DFT results

At the DFT-PBEsol level, Re substituting for Mo (ReMo) in a sheet of MoS2 (with 8.33% rhenium) shows a vacuum work function of 4.15 eV. At the PET-OMat-S+D3(BJ) (machine-learned potential) level, a neutral Ga antisite on the Se site (GaSe) in a sheet of GaSe (36-atom host supercell, Ga-rich regime) shows a formation energy E_f of 1.96 eV. At the SevenNet-0 (machine-learned potential) level, the hexagonal InAlO3(10-10) surface (P6_3/mmc, No. 194) (film thickness 8.5 Å) shows an E_surf of 0.81 J m-2. At the PW91 level, the (100) surface of GaAl2As3 (Imm2) (4.0 Å film) shows an IP of 5.40 eV. According to PW91, a (001)-oriented film of Ru2Al3 (thickness ≈ 7 Å) has a vacuum work function of 3.29 eV. According to PET-OMat-S (machine-learned potential), the trigonal TiTaN2(10-10) surface (P-3m1, No. 164) (film thickness 12.7 Å) has an E_surf of 1.57 J m-2. According to PW91, the trigonal MgZn2S2Se(11-20) surface (P3m1, No. 156) (film thickness 4.0 Å) (remark: doubtful: it includes the strain energy of another functional's geometry) has an E_surf of 0.39 J m-2. At the WC level, a neutral Bi vacancy in TlBiSeTe (R3m) (28-atom cell) shows a calculated largest spacing between adjacent energy levels near the Fermi level of 0.634 eV and a calculated occupied-unoccupied gap of 0.000 eV. According to DFT-PBEsol, a (100) film of RuCoGeSi (about 14 Å thick (on the ordered crystal's own axes)) has a calculated energy gap of 0.00 eV. According to r²SCAN+D3(BJ), a two-dimensional (2D) nanosheet of monoclinic ordered Mg0.5Zn0.5I2 (P2/m, No. 10) (1-layer slab) has a calculated minimum direct band gap of 2.799 eV. According to DFT (LDA), tetragonal Ti2Nb2CN3 (I4/mmm, No. 139) has a mean density of states in a window of roughly ±0.4 eV centred on EF of 0.425 states/eV per atom. According to DFT (r2SCAN), In substituting for Cd in Mg2CdZnO4 (Amm2) (1 in 4) has an a-axis lattice constant of 3.337 angstrom, a b-axis lattice constant of 7.890 angstrom, a length of lattice vector c of 8.197 angstrom, an avg. dopant–NN distance (4 neighbors) of 2.077 angstrom and a volumetric strain based on volume per atom of 0.390 %. At the DFT-PBEsol level, the monoclinic NaHS(001) surface (P2_1/m, No. 11) (film thickness 11.6 Å) shows an E_surf of 0.20 J m-2. According to PET-MAD-S 1.6 (machine-learned potential), orthorhombic CsPbBr3 has a mean atomic volume of 38.5 Å3/atom. Measurements on it find a volume of 39.66 Å³/atom (293 K, diffraction). According to DFT-PBE, the (10-10) surface of Mg3Cd (P63/mmc) (10.9 Å film) has a vacuum work function of 3.60 eV. At the PBE+D3(BJ) level, a two-dimensional (2D) nanosheet of trigonal Zr3SnS8 (P-3m1, No. 164) (1-layer slab) shows an average nearest-neighbor distance ⟨dNN⟩ of 2.570 angstrom, a thickness d from the bottommost to the topmost atom of 2.953 angstrom and an a-axis lattice constant of 7.321 angstrom. According to DFT-PBE, Cu3Au-type ScIr3 (remark: doubtful: it includes the strain energy of another functional's geometry) has an E_form of -0.58 eV per atom. At the PET-MAD-S 1.6 (machine-learned potential) level, the (010) surface of B2NAs (C2/m) (5.2 Å film) shows an E_surf of 0.65 J m-2. At the DFT (r2SCAN) level, a (111)-oriented film of Au (around 12 angstroms thick, outermost gold swapped out for silver) shows a vacuum work function of 4.54 eV. According to MACE-MPA-0 (machine-learned potential), the (010) surface of IrPtSi2 (P21/m) (3.5 Å film) has an E_surf of 1.27 J m-2. At the SCAN level, the rhombohedral ScInO3(11-20) surface (R3c, No. 161) (film thickness 5.4 Å) shows an electron affinity χ of 3.51 eV. According to DFT (LDA), the orthorhombic WMo2(010) surface (Cmmm, No. 65) (film thickness 19.8 Å) has an average nearest-neighbor distance ⟨dNN⟩ of 2.663 angstrom, a z_max − z_min of the slab's atomic positions of 17.50 angstrom and a shortest interatomic distance of 2.613 angstrom. At the DFT (r2SCAN) level, a neutral Pt self-interstitial (Pt_i) in face-centered cubic Pt (27-atom supercell, elemental reference states) (remark: doubtful) shows a formation energy E_f of 7.99 eV. According to DFT-PBE, SiSeS (I212121) has a Debye temperature from elastic constants of 261.2 K.